C6H10Cl4N4Pd in P-1, on the lattice of C6H10Cl4N4Ni by HSE06+D3 → computed band gap 3.55 eV
TeZn in P63mc, input structure: variant 1 in space group P63mc by PET-OMAD-S (machine-learned potential) → volume 28.0 Å³/atom; vs lab value: TeZn (F-43m): volume = 28.22 Å³/atom (diffraction)
Fe3Pd5 in Cmmm, spins ferromagnetic by GGA-PBEsol → density of states within about 0.4 eV of the Fermi level 0.841 states/eV per atom, spin polarisation near the Fermi level -59.71 %, largest spin moment on one atom 3.133 μB
SrPbTe2 in P4/mmm, on the lattice of CaPbTe2 by PET-OMAD-S (machine-learned potential) → shear modulus (Hill average) 22.29 GPa, Young's modulus (Hill average) 58.67 GPa, elastic constant C11 83.77 GPa, elastic constant C12 61.82 GPa, elastic constant C13 13.02 GPa, elastic constant C33 135.9 GPa
PtSSe in P2/m, ordered, space group P2/m, 58% unlike pairs by r2SCAN+D3(BJ) → volume 20.5 Å³/atom
WVSi4C6 in P3m1 by SevenNet-0 (machine-learned potential) → formation energy -0.05 eV/atom
La2Mg in I4/mmm by SevenNet-0 (machine-learned potential) (remark: doubtful: it relaxed to a cell whose proportions differ from the given one's by over 8%) → volume 33.3 Å³/atom
Ga4Al3InAs6Sb2 in Cm, +2.4% uniaxial strain along [100], other dimensions held by HSE → computed smallest direct gap 0.895 eV, hole mass (harmonic mean over directions) 0.161 m_e, energy relative to the unstrained cell 5.789 meV/atom, uniaxial stress, positive in tension 2.930 GPa
Ti2BiSb3 in Fmm2 by r²SCAN → longest distance from Bi to its first shell of neighbours 2.974 Å
Au2Nb in Immm by BLYP → density of states within about 0.2 eV of the Fermi level 0.557 states/eV per atom, mean Fermi velocity 4.107 10⁵ m/s
monoclinic FeNbO4 in P2/c by r²SCAN → hole mass (harmonic mean over directions) 1.633 m_e, largest spin moment on one atom 4.127 μB
N5Ta3 in Cmcm, +1% (100) biaxial strain, out-of-plane dimension fixed by r²SCAN → mean electron effective mass 0.46 m_e
AuGa2PdZr2 in P3m1, ordered, space group P3m1, 25% unlike pairs by MS-PBEl → density of states within about 0.4 eV of the Fermi level 0.511 states/eV per atom
Al3Mn4Ti2 in P-3m1 by GGA-PBEsol → formation energy -0.33 eV/atom
MnNi2Pd2Cu3 in P4mm by PBEsol+SOC → density of states within about 0.2 eV of the Fermi level 0.886 states/eV per atom, largest spin moment on one atom 3.311 μB, largest orbital moment on one atom, in size 0.015 μB
Mg2N4TaZr in Imma, ordered, space group Imma, 46% unlike pairs by HSE (remark: doubtful: it includes the strain energy of another functional's geometry) → formation energy -1.30 eV/atom
Cl3F3GeSi in C2/m, under an applied pressure of 2 GPa by r2SCAN+D3(BJ) → mean electron effective mass 0.77 m_e
Al2HfO6Sr in R32 by optB88-vdW → mean electron effective mass 0.70 m_e
Co2Au3In2Bi in Pmm2, at 8 GPa by PBEsol+DMFT → largest lasting moment of a d shell in the paramagnet 0.854 μB, largest instantaneous moment of a d shell 1.558 μB, mass enhancement of the quasiparticles 2.367
Ag4Mg5Tl in P4/mmm, in the unit cell of Ag4Mg5Al by vdW-DF-cx → density of states within about 0.2 eV of the Fermi level 0.272 states/eV per atom
Ge4SeTe3 in Cm, under biaxial strain of -1.2% in the (001) plane by GGA-PBEsol → computed band gap 0.27 eV
BGa3N2P2 in P3m1, under an applied pressure of 12 GPa by r²SCAN → lattice constant a 3.287 Å, lattice constant c 11.14 Å, density 4.938 g/cm³, mean distance to the nearest neighbour 1.944 Å, shortest distance from B to its first shell of neighbours 1.893 Å, longest distance from B to its first shell of neighbours 1.949 Å
Li2HfZr3N6 in Cm, at 2 GPa by HSE → volume 11.5 Å³/atom
Hf2MoO8Ti in C222 by PBEsol+DMFT → largest lasting moment of a d shell in the paramagnet 1.758 μB, largest instantaneous moment of a d shell 2.141 μB